First-principles data

## Ti3WCo2 (space group P4/mmm)
r2SCAN results
DOS near E_F (about ±0.2 eV): 0.826 states/eV per atom

## Mo2STe3 (space group C2/m)
HSE06 results
remark: doubtful: it includes the strain energy of another functional's geometry
formation enthalpy: -0.46 eV atom⁻¹

## Sr2NiCuP2 (space group P-6m2), (11-20) facet, 7.9-Å-thick slab
HSE06 results
remark: doubtful: it includes the strain energy of another functional's geometry
surface energy per unit area: 0.99 J m⁻²

## In2AlPSb2 (space group I-4m2)
PET-OMat-S (machine-learned potential) results
modulus of rigidity (Hill average): 24.32 GPa
modulus of elasticity (Hill average): 62.41 GPa
elastic stiffness constant C11: 88.19 GPa
elastic stiffness constant C12: 20.11 GPa
elastic stiffness constant C13: 36.53 GPa
elastic stiffness constant C33: 68.71 GPa

## Cu6Zn (space group R-3), (10-11) facet, 12.7-Å-thick slab
LDA results
remark: doubtful: it includes the strain energy of another functional's geometry
surface energy per unit area: 2.06 J m⁻²

## MgPd3O6 (space group Cmmm), substitutional Li on the Mg site (Li_{Mg}), 1 in every 4 substituted
MVS results
computed gap between the highest occupied and lowest unoccupied levels: 0.000 eV

## VCu2 (space group P6/mmm), (10-10) surface, 17.9 Å film
optB86b-vdW results
DOS near E_F (about ±0.2 eV): 0.769 states/eV per atom

## Ag2Cu3NiSn2 (space group Pm), neutral Ag-site vacancy (V_{Ag}) (next to 2 Ag, 4 Cu, 2 Ni and 4 Sn), 32-atom supercell, elemental reference states
SOGGA results
remark: doubtful: it includes the strain energy of another functional's geometry
defect formation enthalpy ΔH_f: 0.72 eV

## In7AlPSb7 (space group Pm)
HSE06 results
DOS near E_F (about ±0.4 eV): 0.348 states/eV per atom

## Ti2NbCo3 (space group Imma)
r2SCAN results
a-axis lattice constant: 4.069 angstrom
lattice parameter b: 6.571 angstrom
unit cell dimension c: 11.75 angstrom
theoretical density: 7.726 g/cc
average nearest-neighbor distance ⟨d_NN⟩: 2.505 angstrom
minimum atomic pair distance r_min: 2.460 angstrom

## Hf7CrZn4N4 (space group Cm)
HSE06 results
net magnetic moment μ: 0.11 μ_B/atom

## Ru6NiAl7 (space group R-3)
SOGGA results
DOS near E_F (about ±0.4 eV): 0.702 states/eV per atom

## Ca2Pt4ZnSn3 (space group C222), substitutional Cd on the Sn site (Cd_{Sn}) (4-fold site), 1 in every 9 substituted
r2SCAN results
substitution energy: 0.66 eV

## Cs2BiF6 (space group P-3m1), (10-10) facet, 16.8-Å-thick slab
HSE06 results
remark: doubtful: it includes the strain energy of another functional's geometry
surface energy per unit area: 0.13 J m⁻²

## alpha-WB (space group I41/amd)
r2SCAN results
mean atomic volume: 10.3 Å³ per atom
experimental value: volume 10.27 Å³/atom (diffraction)

## MoOCl4 (molybdenum oxide tetrachloride) (space group I4)
PBEsol results
computed maximum gap around the Fermi energy: 1.279 eV
computed gap between the highest occupied and lowest unoccupied levels: 1.279 eV

## Sr2RuRhSi2 (space group P-4m2), substitutional Ge on the Si site (Ge_{Si}), with 25% germanium
HLE17 results
DOS near E_F (about ±0.4 eV): 0.524 states/eV per atom

## MgHg2SSe2 (space group Cmc21), (0 1 0) facet, 10.9-Å-thick slab
HSE06 results
ionization potential (IP): 6.20 eV

## Sc2GaAlN4 (space group C2/m), (0 1 0) facet, 6.1-Å-thick slab
HISS results
remark: doubtful: it includes the strain energy of another functional's geometry
surface energy per unit area: 2.48 J m⁻²

## NbIr8 (space group I4/mmm), (1 1 0) facet, 17.4-Å-thick slab
HSE06 results
remark: doubtful: it includes the strain energy of another functional's geometry
surface energy per unit area: 3.17 J m⁻²

## Be4CdTe5 (space group I-4m2), (1 0 0) facet, 8.1-Å-thick slab
HISS+SOC results
conduction band minimum below the vacuum level: 3.25 eV

## CaTi2O4 (space group Cmcm), substitutional Bi on the Ca site (Bi_{Ca}), 1 in every 6 substituted
HSE12s results
DOS near E_F (about ±0.4 eV): 0.110 states/eV per atom

## NbW4CN4 (space group P3m1), substitutional B on the N site (B_{N}) (site 2 of 4), 1 in every 16 substituted
r²SCAN+D3(BJ)-ATM results
substitution energy: -1.47 eV

## YMn2Pd9 (space group P4/mmm)
OFR2 results
remark: not the ground state
DOS near E_F (about ±0.4 eV): 0.790 states/eV per atom
DOS spin polarization near E_F: -3.08 %
largest on-site spin moment: 4.004 μ_B

## HfN, (11-20) film, about 8 Å thick
HSE06 results
DOS near E_F (about ±0.2 eV): 0.228 states/eV per atom

## ZrTiGe2Te2 (space group P4mm), neutral Zr-on-Ti antisite (Zr_{Ti}), 24-atom supercell, elemental reference states
vdW-DF3-opt2 results
defect formation enthalpy ΔH_f: -0.68 eV

## GaGe2Sb (space group I-42d)
LDA results
mean atomic volume: 25.1 Å³ per atom

## V4Mo5 (space group I4/mmm), (110) surface, 19.4 Å film
PBEsol results
surface energy per unit area: 2.96 J m⁻²

## LuO2 (space group C2/m), (0 1 0) facet, 3.6-Å-thick slab
r2SCAN results
ionization potential (IP): 5.12 eV

## LaIrAl (space group Pnma), (010) surface, 8.5 Å film
HSE06 results
workfunction: 2.78 eV

## InGa3Te10 (space group Cm)
rev-vdW-DF2 results
formation enthalpy: -0.20 eV atom⁻¹

## ZrTiSi4 (space group P-1), (0 1 0) facet, 15.1-Å-thick slab
PBEsol results
workfunction: 3.85 eV